Cs2PdH6 [Fm-3m, no. 225] by DFT (LDA) -> shear modulus (Hill average) 5.42 GPa, Young's modulus (Hill average) 14.65 GPa, elastic constant C11 23.28 GPa, elastic constant C12 13.03 GPa, elastic constant C44 5.63 GPa
Cd3Zn3SSe5 [Cm, no. 8] by Stillinger-Weber (force field) -> shear modulus (Hill average) 32.15 GPa, Young's modulus (Hill average) 82.23 GPa, Poisson's ratio (Hill average) 0.279, longitudinal speed of sound in a polycrystal 4.411 km/s, transverse speed of sound in a polycrystal 2.443 km/s, elastic Debye temperature 278.4 K
FeBSi [C2/m, no. 12] by MACE-MPA-0 (machine-learned potential) -> shear modulus (Hill average) 81.40 GPa, Young's modulus (Hill average) 203.5 GPa, Poisson's ratio (Hill average) 0.250, longitudinal speed of sound in a polycrystal 6.762 km/s, transverse speed of sound in a polycrystal 3.906 km/s, elastic Debye temperature 602.7 K
C40 vanadium disilicide by MACE-MPA-0 (machine-learned potential) -> shear modulus (Hill average) 148.8 GPa, Young's modulus (Hill average) 365.7 GPa, elastic constant C11 424.9 GPa, elastic constant C12 97.03 GPa, elastic constant C13 129.3 GPa, elastic constant C33 467.5 GPa [lab value: shear modulus = 147.9 GPa (single crystal, Hill average of measured single-crystal elastic constants), Young's modulus = 331 GPa, C11 = 357.8 GPa (experimental value quoted from Chu et al. 1996), C12 = 50.6 GPa (experimental value quoted from Chu et al. 1996), C13 = 68.1 GPa (experimental value quoted from Chu et al. 1996), C33 = 422.3 GPa (experimental value quoted from Chu et al. 1996)]
MgScInAl [Pmmm, no. 47] by PET-OMAD-S (machine-learned potential) -> shear modulus (Hill average) 43.02 GPa, Young's modulus (Hill average) 104.7 GPa, Poisson's ratio (Hill average) 0.216, longitudinal speed of sound in a polycrystal 5.184 km/s, transverse speed of sound in a polycrystal 3.118 km/s, elastic Debye temperature 379.5 K
CdB2O4 [Cccm] by DFT (PBEsol) -> shear modulus (Hill average) 58.12 GPa, Young's modulus (Hill average) 151.8 GPa, median energy of the optical transitions 11.49 eV, Poisson's ratio (Hill average) 0.306, longitudinal speed of sound in a polycrystal 6.454 km/s
PtPdNi5 [Imm2, no. 44] by EAM (force field) -> shear modulus (Hill average) 60.90 GPa, Young's modulus (Hill average) 164.6 GPa, Poisson's ratio (Hill average) 0.351, longitudinal speed of sound in a polycrystal 4.753 km/s, transverse speed of sound in a polycrystal 2.278 km/s, elastic Debye temperature 332.9 K
C14H4I6N4 [P-1, no. 2] by PET-MAD-S 1.6+D3(BJ) (machine-learned potential) -> shear modulus (Hill average) 5.85 GPa, Young's modulus (Hill average) 14.73 GPa, Poisson's ratio (Hill average) 0.258